diamond cubic Si [Fd-3m] | DFT (LDA) | volume: 19.6 Å³/atom [measured: volume = 20.02 Å³/atom (diffraction)]